Crystal	Space group	System	Method	Remark	Result	lab value
SnO2	C2	-1% biaxial strain in the (001) plane	rigid-ion Morse (force field)	-	cell volume per atom 31.8 A^3/atom	unstrained SnO2 (P42/mnm): volume = 11.92 Å³/atom (diffraction)
RhAl3	Pm-3m	-	rev-vdW-DF2	without LO-TO splitting	highest Γ-point phonon frequency 346 cm^-1	-
RuCoSi4	R-3m	at 5 GPa	PBEsol	-	a-axis length 3.709 angstrom; cell parameter along the c axis 20.05 angstrom; calculated density 5.679 g cm⁻³; average distance from each atom to its closest neighbor 2.283 angstrom; shortest Si nearest-neighbour distance 2.232 angstrom; longest Si–neighbour distance in the first coordination sphere 2.704 angstrom	-
CrNbS4	Cmmm	-	PBEsol	-	a-axis length 8.024 angstrom; b 8.150 angstrom; cell parameter along the c axis 3.356 angstrom; calculated density 4.133 g cm⁻³; average distance from each atom to its closest neighbor 2.326 angstrom; shortest Cr nearest-neighbour distance 2.284 angstrom	-
ZnIn2S4	-	two-dimensional structure, strained +2.4% along both in-plane axes	PBE+D4	-	average in-plane stress (tensile positive) 3.786 N/m	-
Zn3In	I4/mmm	-	AM05	-	cell volume per atom 16.4 A^3/atom	-
Ge2SSe	Pmc21	-	GW (G0W0 from PBE)	-	theoretical direct band gap 1.438 eV	Ge2SSe (alloy, Pnma): smallest direct gap = 1.38 eV (polarised absorption and photoreflectance)
MoCo	R-3m	biaxially strained by +0.75% in the (0001) plane	PET-OMat-S (machine-learned potential)	-	cell volume per atom 13.4 A^3/atom	-
ZrSeTe	P-6m2	-	PBE+D3(BJ)	-	cell volume per atom 26.7 A^3/atom	-
layered perovskite Sr2RuO4	I4/mmm	-	PBE	-	DOS within ~0.2 eV of E_F 0.524 states/eV per atom	-
rocksalt GeSe	-	-	PBEsol	-	bulk modulus 67 GPa	GeSe (Pnma): bulk modulus = 37.9 GPa
Bi2RuFeO6	R3	-	SevenNet-l3i5 (machine-learned potential)	without LO-TO splitting	highest Γ-point phonon frequency 529 cm^-1	-
YVSe4	P-6m2	-	PBE+D3(BJ)	-	spin polarization around the Fermi energy 4.98 %; max. atomic spin moment m_s 0.994 Bohr magnetons	-
BaMg2Bi2	P-3m1	-	PBE	-	cell volume per atom 34.9 A^3/atom	volume = 33.63 Å³/atom (diffraction)
CdTeMoO6	P-421m	-	r2SCAN+rVV10	-	cell volume per atom 13.8 A^3/atom	volume = 14.05 Å³/atom (diffraction)
Sc2InAlO6	R3	biaxially strained by -2% in the (0001) plane	HSE06	-	theoretical band-gap energy 5.87 eV	-
W2TiVO8	Immm	biaxially strained by -1.2% in the (001) plane	PBE	not the ground state	longest V–neighbour distance in the first coordination sphere 1.977 angstrom; (001) out-of-plane strain 0.405 %	-
ordered WGe0.6Si1.4	Fmm2	+2.25% (001) biaxial strain, out-of-plane dimension fixed	SCAN	-	DOS within ~0.4 eV of E_F 0.142 states/eV per atom	-
BaCdBiF	P4/nmm	-	PBE	-	cell volume per atom 27.8 A^3/atom	-
PtH4	I41md	-	HSE06@PBE	-	theoretical direct band gap 3.629 eV	-
ZnSnO3	R3c	-	PBE	without LO-TO splitting	highest Γ-point phonon frequency 641 cm^-1	-
ordered Sc0.5Al0.5N	P4/mmm	-	GW (G0W0 from PBE)	-	theoretical band-gap energy 1.82 eV	-
Pb2ZrTiO6	Amm2	-	SevenNet-l3i5 (machine-learned potential)	without LO-TO splitting	highest Γ-point phonon frequency 776 cm^-1	-
Pb3GeO4	Cm	at 3 GPa	vdW-DF-cx	-	hole effective mass (harmonic mean over directions) 0.520 m₀	-